Computed values

Formula	Symmetry	Case	Theory	Remark	Result	experiment
lead yttrium nitride PbY₇N₇	P4/mmm, tetragonal	-	r²SCAN	-	modulus of elasticity in shear 71 GPa; Young's modulus E 181 GPa	-
KC₂PO₄N₄H₆	Fdd2, orthorhombic	-	r²SCAN	-	formation energy from the elements -0.96 eV per atom	-
barium cobalt molybdenum oxide Ba₁₀CoMo₉O₄₀	I4̄, tetragonal	element: O, face: (0 0 1)	r2SCAN+U	-	formation energy of a surface O vacancy -0.56 eV	-
Cs₂Cu₂TiSnO₆	P2/c, monoclinic	-	r2SCAN+rVV10	-	V/N 19.2 Å3/atom	-
CsTa₁₄W₂Si₁₆N₄₀	Amm2, orthorhombic	-	r²SCAN	-	V/N 13.1 Å3/atom	-
Ba₈Sb₅I	I4̄, tetragonal	-	r2SCAN+rVV10	-	bulk modulus K 29 GPa	-
MgW6O12	R-3	-	r²SCAN	-	mass density 9.66 g/cc; energy above the convex hull of competing phases 45 meV atom⁻¹; cohesive energy 6.51 eV per atom	-
NaSbO₂(OH)₂	C2/m, monoclinic	-	the RPA on parting layers (on PBEsol's orbitals, with r2SCAN+rVV10's spacing and relaxation)	-	E_exf (RPA) 36.1 meV Å⁻²	-
gallium germanide GaGe₃	I4̄2d, tetragonal	-	r2SCAN+rVV10	-	formation energy from the elements 0.09 eV per atom	-
CuGeO3	C2/m	(001) surface	r2SCAN+U+rVV10	-	VBM depth below vacuum 7.17 eV	-
Pa(OH)₅·H₂O	Cm, monoclinic	(010) slab	r2SCAN+rVV10	a learned potential puts a cut that couldn't be used 0.10 J/m² lower	semilocal IP 6.90 eV; χ (semilocal DFT) 3.35 eV	-
magnesium beryllium nitride MgBe₆N₄	P3̄m1, trigonal	-	r²SCAN	-	magnetic moment 0.00 μ_B/atom	-
barium lanthanum germanide Ba₃La₄Ge₁₃	Cmcm, orthorhombic	(010) slab	r²SCAN	-	γ_surf 0.23 J m-2	-
Be2BO2(BO3)	Ima2	-	r²SCAN	-	calculated minimum direct band gap 6.31 eV	-
Ag-Au compound Ag₄Au₉	Fm3̄m, cubic	(111) slab	r²SCAN	-	γ_surf 0.87 J m-2	-
scandium tantalum carbide Sc₄Ta₂C₅	P3̄m1, trigonal	-	r2SCAN, for its lowest face	-	surface energy γ 1.21 J m-2; work function 3.77 eV	-
TiTa₃Co₈Ga₃Si	Pm3̄m, cubic	-	r²SCAN	-	bulk modulus K 215 GPa	-
HfZrTiSi₄SbSe	Cmcm, orthorhombic	(010) slab	r²SCAN	on the Sb side of (010), next to Hf	r2SCAN activation energy for H₂ dissociation from the gas phase 1.23 eV; final-state energy for H₂ dissociation onto adjacent sites (r2SCAN) 0.86 eV; ETS for H₂ dissociation in r2SCAN 1.23 eV	-
indium vanadium chloride In₂V₃Cl₈	C2/m, monoclinic	-	r2SCAN+rVV10	-	mass density 3.47 g/cc; energy above the convex hull of competing phases 30 meV atom⁻¹; cohesive energy 3.86 eV per atom	-
rubidium nickel arsenide Rb₂NiAs₂	Cmcm, orthorhombic	-	HSE	-	calculated minimum direct band gap 1.59 eV; calculated Eg^SOC 1.55 eV	-
Mg-Hf-Pd-Cd compound Mg₃HfPd₄Cd₂	C2/m, monoclinic	-	GGA-PBEsol	-	V/N 17.2 Å3/atom	-
Mn-Ni-Al compound Mn₃Ni₃Al₂	R3m, rhombohedral	-	r²SCAN	-	formation energy from the elements -0.40 eV per atom	-
Cu₂Zn₂Ge₃I₁₂	C2/m, monoclinic	-	HSE	-	calculated band gap 2.84 eV	-
vanadia	P4₁22, tetragonal	-	HSE	-	calculated minimum direct band gap 2.85 eV; mass density 2.45 g/cc; energy above the convex hull of competing phases -39 meV atom⁻¹	V2O5 (Pmmn): smallest direct gap 2.3 eV (powder, diffuse reflectance); V2O5 (shcherbinaite, Pmmn): density 3.36 g/cm³ (synthetic)